Formula  Space group  Case  Functional  Remark  Least direct gap by G0W0 from r2SCAN [eV]  Excess of the least direct gap over the band gap by G0W0 from r2SCAN [eV]  measured
Ba₂HfO₄  I4/mmm  start: r²SCAN  G0W0@r2SCAN  -  5.54  0.21  -
BaNd₂S₄  I-42d  -  G0W0@r2SCAN  4f levels left out  3.43  0.15  -
Mg2SiSe4  Pnma  start: r²SCAN  G0W0@r2SCAN  -  3.85  0.00  -
Na₂BeSiO₄  P2₁/c  start: r²SCAN  G0W0@r2SCAN  -  8.50  0.13  -
Ba₂SiSe₄  P2₁/m  start: r²SCAN  G0W0@r2SCAN  -  3.98  0.00  -
Ba₂Si₅N₈  Pmn2₁  start: r²SCAN  G0W0@r2SCAN  -  4.69  0.00  optical gap 4.0 eV (approximate, reflection spectra)
beta-Ga₂Se₃  -  start: r²SCAN  G0W0@r2SCAN  -  2.49  0.00  band gap 1.98 eV (β, 300 K, electrical)
Bi₂Ga₄O₉  Pbam  start: r²SCAN  G0W0@r2SCAN  -  4.83  0.02  band gap 2.75 eV (powder)
antiperovskite Mg3AsN  Pm-3m  start: r²SCAN  G0W0@r2SCAN  -  2.68  0.00  -
ordered InSb₀.₅P₀.₅  I-42d  start: r²SCAN  G0W0@r2SCAN  -  0.72  0.00  -
BiTaO4  Pnna  start: r²SCAN  G0W0@r2SCAN  -  4.81  0.05  BiTaO4 (P-1): band gap 2.77 eV (powder, UV-visible diffuse reflectance)
Zr₅Ti₇O₂₄  Pc  start: r²SCAN  G0W0@r2SCAN  -  5.05  0.01  -
Tm2TeS2  Immm  start: r²SCAN  G0W0@r2SCAN  4f levels left out  3.43  0.37  -
GeAs₂Se₄  R-3m  start: r²SCAN  G0W0@r2SCAN  -  0.75  0.00  -
3C-AlN  -  start: r²SCAN  G0W0@r2SCAN  -  6.30  0.95  AlN (F-43m): smallest direct gap 5.93 eV (film, spectroscopic ellipsometry)
NaInSn₂  P2₁2₁2₁  start: r²SCAN  G0W0@r2SCAN  -  0.73  0.24  -
Ba2CdTe3  Pnma  start: r²SCAN  G0W0@r2SCAN  -  2.69  0.00  -
AcNbO₄  Cmc2₁  -  G0W0@r2SCAN  -  4.69  0.14  -
Sc₂Ti₂O₇  Fd-3m  start: r²SCAN  G0W0@r2SCAN  -  4.19  0.04  -
Li₃LaSb₂  P-3m1  start: r²SCAN  G0W0@r2SCAN  -  1.22  0.82  -
Th2S3-type Ti2O3  Pnma  start: r²SCAN  G0W0@r2SCAN  -  0.64  0.09  -
CaZrN₂  R-3m  start: r²SCAN  G0W0@r2SCAN  -  2.18  0.69  -
CdAlSbTe  R3m  start: r²SCAN  G0W0@r2SCAN  -  2.26  0.00  -
SrAl2O4  P63  start: r²SCAN  G0W0@r2SCAN  -  7.19  0.00  SrAl2O4 (P21): optical gap 6.5 eV (onset of fundamental absorption in VUV spectra)
Cs₃(SH)S  P2₁/c  start: r²SCAN  G0W0@r2SCAN  -  3.66  0.00  -
tetragonal zircon BiVO₄  -  start: r²SCAN  G0W0@r2SCAN  -  4.30  0.00  -
Li2BaSnTe4  I-42m  start: r²SCAN  G0W0@r2SCAN  -  1.61  0.00  -
CaYBiSe₄  P2/m  start: r²SCAN  G0W0@r2SCAN  -  2.48  0.31  -
Sc₂TiO₅  Cmc2₁  start: r²SCAN  G0W0@r2SCAN  -  5.57  0.04  -
wolframite-type InNbO₄  -  start: r²SCAN  G0W0@r2SCAN  -  5.18  0.11  -
CaWO₄  I4₁/a  start: r²SCAN  G0W0@r2SCAN  -  6.74  0.00  -
rhombohedral Ba₂BiSbO₆  -  start: r²SCAN  G0W0@r2SCAN  -  4.42  1.13  -